Computed values

* Pd2CaP2 (I4/mmm): LDA density of states within about 0.4 eV of the Fermi level 0.372 states/eV per atom
* PdNi2Sb4 (C2/m): r2SCAN density of states within about 0.4 eV of the Fermi level 0.494 states/eV per atom
* CoGa3 (P42/mnm): PBE density of states within about 0.4 eV of the Fermi level 0.353 states/eV per atom
* TiZrSi2 (P21/m): PBE density of states within about 0.4 eV of the Fermi level 0.392 states/eV per atom
* CdI2-type FeI2: optB88-vdW density of states within about 0.4 eV of the Fermi level 0.973 states/eV per atom, largest spin moment on one atom 3.442 μB; vs observed: ordered moment = 3.7 μB (for Fe)
* Ga-I, Pb_Ga defect, 25% Pb doping, +2.4% biaxial strain in the (100) plane: optB86b-vdW density of states within about 0.4 eV of the Fermi level 0.390 states/eV per atom
* Ta3ZrC4 (Pm-3m), neutral V_Ta defect, 32-atom supercell: PBE density of states within about 0.4 eV of the Fermi level 0.256 states/eV per atom
* MoNbTiSi6 (P2), neutral V_Ti defect, 36-atom supercell: PBEsol density of states within about 0.4 eV of the Fermi level 0.310 states/eV per atom
* WC-type TaN: PBEsol density of states within about 0.4 eV of the Fermi level 0.054 states/eV per atom
* Ni2FeGe (P4/mmm), Bi_Ge defect, 12.5% Bi-doped: r2SCAN+rVV10 (remark: not the ground state) density of states within about 0.4 eV of the Fermi level 0.625 states/eV per atom, spin polarisation near the Fermi level -24.41 %, net spin moment of the cell 26.06 μB, largest spin moment on one atom 2.746 μB
* Pd2Pt2GeSi3 (Pm): AM05 density of states within about 0.4 eV of the Fermi level 0.265 states/eV per atom
* MnCaSi (P4/nmm): PBE density of states within about 0.4 eV of the Fermi level 0.714 states/eV per atom, spin polarisation near the Fermi level -18.65 %, largest spin moment on one atom 2.022 μB; vs observed: ordered moment = 3.27 μB (powder, for Mn, neutron diffraction)
* Al2Ni (P-3m1), Cd_Al defect, 12.5% Cd-doped: LDA density of states within about 0.4 eV of the Fermi level 0.453 states/eV per atom
* Al4CuRu (I422), Ag_Ru defect, substituted fraction x = 1/4: PBEsol density of states within about 0.4 eV of the Fermi level 0.443 states/eV per atom
* HfN (I4/mmm), neutral Hf vacancy, under -1% of biaxial strain in the (001) plane, 32-atom cell: PBEsol density of states within about 0.4 eV of the Fermi level 0.280 states/eV per atom
* WMoCSi (P3m1), neutral C vacancy, 36-atom cell: vdW-DF-cx density of states within about 0.4 eV of the Fermi level 0.504 states/eV per atom
* Zr2Hf3N5 (C2/m): PBEsol density of states within about 0.4 eV of the Fermi level 0.306 states/eV per atom
* PbKP (Imma): WC (remark: doubtful) density of states within about 0.4 eV of the Fermi level 0.270 states/eV per atom
* PtZrS2Te2 (Pm), Se_Te defect (next to 2 Pt and 1 Zr), substituted fraction x = 1/8: PBE density of states within about 0.4 eV of the Fermi level 0.234 states/eV per atom
* WN (10-10) surface (P63mc), d_slab = 10.0 Å: PBE density of states within about 0.4 eV of the Fermi level 0.603 states/eV per atom
* Ti3Ta3Al2C4 (P-3m1): PBEsol density of states within about 0.4 eV of the Fermi level 0.309 states/eV per atom
* ZrTiN (Pmn21), neutral N vacancy, 24-atom cell: LDA density of states within about 0.4 eV of the Fermi level 0.671 states/eV per atom
* Al4CuCo2Ir (R-3m), Fe_Cu defect, substituted fraction x = 1/4: r2SCAN density of states within about 0.4 eV of the Fermi level 0.402 states/eV per atom
* Hf3ZrC4 (Cmmm): optB88-vdW density of states within about 0.4 eV of the Fermi level 0.146 states/eV per atom
* Si4Ge3C (R3m), Co_Si defect (site 2 of 2), (111)-oriented, in-plane biaxial strain of +3%, 1 of 16 sites doped: GFN1-xTB (tight binding) density of states within about 0.4 eV of the Fermi level 0.360 states/eV per atom
* TaSiC2 (P63mc): r2SCAN density of states within about 0.4 eV of the Fermi level 0.311 states/eV per atom
* MoNbSe4 (P-6m2), As_Se defect (next to 3 Nb), substituted fraction x = 1/16: GFN1-xTB (tight binding) density of states within about 0.4 eV of the Fermi level 0.643 states/eV per atom
* SnGe7C4 (P3m1): r2SCAN (remark: doubtful) density of states within about 0.4 eV of the Fermi level 0.140 states/eV per atom
* InPd2Sr2 (C2/c): PBEsol density of states within about 0.4 eV of the Fermi level 0.472 states/eV per atom
* Zr2S3Te (P3m1): optB88-vdW (remark: doubtful) density of states within about 0.4 eV of the Fermi level 0.207 states/eV per atom
* PtSeTe (P3m1), Br_Se defect, substituted fraction x = 1/9: PBE+D3(BJ) density of states within about 0.4 eV of the Fermi level 0.359 states/eV per atom
* NbTiC2 (R-3m): LAK density of states within about 0.4 eV of the Fermi level 0.298 states/eV per atom